First-principles data

La8GeSe4S3 [R-3m] by GGA-PBEsol => elastic constant C33 109.6 GPa, elastic constant C44 64.69 GPa, Poisson's ratio (Hill average) 0.280
Ba$_3$Sc$_2$ZrO$_9$ [P-3m1] by HSE06 => elastic constant C33 221.7 GPa, elastic constant C44 78.37 GPa, Poisson's ratio (Hill average) 0.281
Ir$_4$Rh$_4$Ni [I4/mmm] by GGA-PBEsol => elastic constant C33 508.9 GPa, elastic constant C44 224.0 GPa, Poisson's ratio (Hill average) 0.265, longitudinal speed of sound in a polycrystal 5.811 km/s, transverse speed of sound in a polycrystal 3.286 km/s, elastic Debye temperature 457.8 K
CaPt$_2$Ga$_2$ [P4/nmm] by GGA-PBEsol => elastic constant C33 181.4 GPa, elastic constant C44 40.78 GPa, Poisson's ratio (Hill average) 0.376, longitudinal speed of sound in a polycrystal 3.965 km/s, transverse speed of sound in a polycrystal 1.768 km/s, elastic Debye temperature 225.5 K
SrRu$_2$GeP [I4mm] by GGA-PBEsol => elastic constant C33 100.9 GPa, elastic constant C44 68.50 GPa, Poisson's ratio (Hill average) 0.210
NiCu$_2$Al [P4/mmm] by HSE06 => elastic constant C33 200.8 GPa, elastic constant C44 82.05 GPa, Poisson's ratio (Hill average) 0.331
Co$_2$ZrGe$_2$ [I4/mmm] by GGA-PBEsol => elastic constant C33 297.3 GPa, elastic constant C44 91.08 GPa, Poisson's ratio (Hill average) 0.289, longitudinal speed of sound in a polycrystal 5.971 km/s, transverse speed of sound in a polycrystal 3.251 km/s, elastic Debye temperature 446.1 K
MoRu$_3$ [P6$_3$/mmc] by GGA-PBEsol => elastic constant C33 630.1 GPa, elastic constant C44 184.2 GPa, Poisson's ratio (Hill average) 0.267, longitudinal speed of sound in a polycrystal 6.885 km/s, transverse speed of sound in a polycrystal 3.884 km/s, elastic Debye temperature 536.5 K
NbNi$_2$Al$_3$ [P4/mmm] by GGA-PBEsol => elastic constant C33 217.7 GPa, elastic constant C44 125.9 GPa, Poisson's ratio (Hill average) 0.282, longitudinal speed of sound in a polycrystal 6.775 km/s, transverse speed of sound in a polycrystal 3.734 km/s, elastic Debye temperature 523.9 K
KLiTlSb [R3m] by GGA-PBEsol => elastic constant C33 20.26 GPa, elastic constant C44 7.44 GPa, Poisson's ratio (Hill average) 0.285, longitudinal speed of sound in a polycrystal 2.478 km/s, transverse speed of sound in a polycrystal 1.358 km/s, elastic Debye temperature 143.1 K
Ni$_2$Sn$_3$ [P6$_3$/mmc] by GGA-PBEsol => elastic constant C33 181.8 GPa, elastic constant C44 65.29 GPa, Poisson's ratio (Hill average) 0.292, longitudinal speed of sound in a polycrystal 4.574 km/s, transverse speed of sound in a polycrystal 2.477 km/s, elastic Debye temperature 311.6 K
TiNbCN [I4$_1$md] by GGA-PBEsol => elastic constant C33 616.3 GPa, elastic constant C44 168.0 GPa, Poisson's ratio (Hill average) 0.224, longitudinal speed of sound in a polycrystal 9.201 km/s, transverse speed of sound in a polycrystal 5.486 km/s, elastic Debye temperature 833.1 K; vs experiment: TiNbCN (alloy, Fm-3m): Poisson's ratio 0.22 (sound velocity)
Nb4Co3 [P6/mmm] by r²SCAN => elastic constant C33 427.4 GPa, elastic constant C44 82.28 GPa, Poisson's ratio (Hill average) 0.279, longitudinal speed of sound in a polycrystal 6.423 km/s, transverse speed of sound in a polycrystal 3.557 km/s, elastic Debye temperature 484.7 K
MoIr$_6$Ga [P4/mmm] by r²SCAN => elastic constant C33 527.8 GPa, elastic constant C44 234.6 GPa, Poisson's ratio (Hill average) 0.273, longitudinal speed of sound in a polycrystal 5.413 km/s, transverse speed of sound in a polycrystal 3.024 km/s, elastic Debye temperature 413.0 K
Zr$_2$AgAl$_2$ [P4/mbm] by GGA-PBEsol => elastic constant C33 171.1 GPa, elastic constant C44 104.5 GPa, Poisson's ratio (Hill average) 0.237, longitudinal speed of sound in a polycrystal 5.895 km/s, transverse speed of sound in a polycrystal 3.460 km/s, elastic Debye temperature 430.4 K
Sc$_3$CF$_3$ [R-3] by rVV10 => elastic constant C33 54.99 GPa, elastic constant C44 52.73 GPa, Poisson's ratio (Hill average) 0.248